First-principles data

According to r2SCAN with spin–orbit coupling, TiCoRhGe (space group F-43m) has a spin part of the magnetisation of 0.43 T.
According to r2SCAN with spin–orbit coupling, WNi4Pt (space group F-43m) has a spin part of the magnetisation of 0.20 T.
According to r2SCAN with spin–orbit coupling, FeZn<sub>8</sub> (space group Immm) has a spin part of the magnetisation of 0.23 T.
At the r2SCAN with spin–orbit coupling level, Fe<sub>2</sub>Ni<sub>9</sub>Sn (space group P4/mmm) shows a spin part of the magnetisation of 0.97 T.
According to r2SCAN with spin–orbit coupling, Fe<sub>5</sub>Pd<sub>6</sub>Cu (space group Immm) has a spin part of the magnetisation of 1.29 T.
According to r2SCAN with spin–orbit coupling, NaMgMoF6 (space group P-31c) has a spin part of the magnetisation of 0.30 T.
According to r2SCAN with spin–orbit coupling, Ti<sub>3</sub>Sn (space group Pm-3m) has a spin part of the magnetisation of 0.63 T.
According to r2SCAN with spin–orbit coupling, Zr<sub>2</sub>Co<sub>6</sub>C (space group Fm-3m) has a spin part of the magnetisation of 0.22 T.
At the r2SCAN with spin–orbit coupling level, Mn<sub>3</sub>SeS<sub>3</sub> (space group I-43m) shows a spin part of the magnetisation of 1.15 T.
At the r2SCAN with spin–orbit coupling level, LaMg<sub>2</sub>CrN<sub>4</sub> (space group Pmn2<sub>1</sub>) shows a spin part of the magnetisation of 0.11 T.
According to r2SCAN with spin–orbit coupling, VFeZn (space group I4mm) has a spin part of the magnetisation of 0.10 T.
At the r2SCAN with spin–orbit coupling level, FeGe (space group I4/mmm) shows a spin part of the magnetisation of 0.95 T. When FeGe (cubic B20, P213) is measured, the saturation moment per atom is 0.5 μB.
At the r2SCAN with spin–orbit coupling level, TiCrRuAl (space group F-43m) shows a spin part of the magnetisation of 0.62 T.
At the r2SCAN with spin–orbit coupling level, Mn<sub>3</sub>Zn<sub>5</sub> (space group Cmmm) shows a spin part of the magnetisation of 0.39 T.
At the r2SCAN with spin–orbit coupling level, Co<sub>5</sub>Cu (space group Amm2) shows a spin part of the magnetisation of 1.62 T.
According to r2SCAN with spin–orbit coupling, Ti<sub>6</sub>CrGa<sub>5</sub> (space group Immm) has a spin part of the magnetisation of 0.10 T.
At the r2SCAN with spin–orbit coupling level, TaMn<sub>4</sub>Ni<sub>15</sub> (space group P4/mmm) shows a spin part of the magnetisation of 1.12 T.
According to r2SCAN with spin–orbit coupling, CaScCo<sub>4</sub> (space group F-43m) has a spin part of the magnetisation of 0.65 T.
At the r2SCAN with spin–orbit coupling level, Ba<sub>8</sub>EuB<sub>6</sub>N<sub>12</sub> (space group Pm-3m) shows a spin part of the magnetisation of 0.16 T.
According to r2SCAN with spin–orbit coupling, MnPd<sub>2</sub>As (space group Fm-3m) has a spin part of the magnetisation of 0.82 T.
At the r2SCAN with spin–orbit coupling level, CdCr<sub>2</sub>S<sub>4</sub> thiospinel shows a spin part of the magnetisation of 0.51 T. In experiments on CdCr2S4 (Fd-3m), the net moment is 0.857 μB/atom (at 2 K, by SQUID magnetometry, on a single crystal).
At the r2SCAN with spin–orbit coupling level, Ca<sub>3</sub>EuI<sub>8</sub> (space group R-3m) shows a spin part of the magnetisation of 0.16 T.
According to r2SCAN with spin–orbit coupling, K2RhCl2F4 (space group I4/mmm) has a spin part of the magnetisation of 0.07 T.
According to r2SCAN with spin–orbit coupling, Tl<sub>2</sub>Zn<sub>3</sub>TcF<sub>12</sub> (space group R-3m) has a spin part of the magnetisation of 0.12 T.
At the r2SCAN with spin–orbit coupling level, CuNi<sub>5</sub>Se<sub>8</sub> (space group F-43m) shows a spin part of the magnetisation of 0.07 T.
At the r2SCAN with spin–orbit coupling level, MnFe<sub>7</sub> (space group Im-3m) shows a spin part of the magnetisation of 2.66 T.
At the r2SCAN with spin–orbit coupling level, YFe (space group R-3m) shows a spin part of the magnetisation of 0.39 T.
According to r2SCAN with spin–orbit coupling, MgInMoF<sub>6</sub> (space group P-31c) has a spin part of the magnetisation of 0.23 T.
At the r2SCAN with spin–orbit coupling level, NaCu<sub>3</sub>MnSe<sub>4</sub> (space group P-43m) shows a spin part of the magnetisation of 0.18 T.
At the r2SCAN with spin–orbit coupling level, MnInCr4S8 (space group F-43m) shows a spin part of the magnetisation of 0.34 T.
According to r2SCAN with spin–orbit coupling, Fe<sub>9</sub>Co<sub>7</sub> (space group Pm-3m) has a spin part of the magnetisation of 2.46 T.
According to r2SCAN with spin–orbit coupling, FeRhPtCu (space group F-43m) has a spin part of the magnetisation of 0.97 T.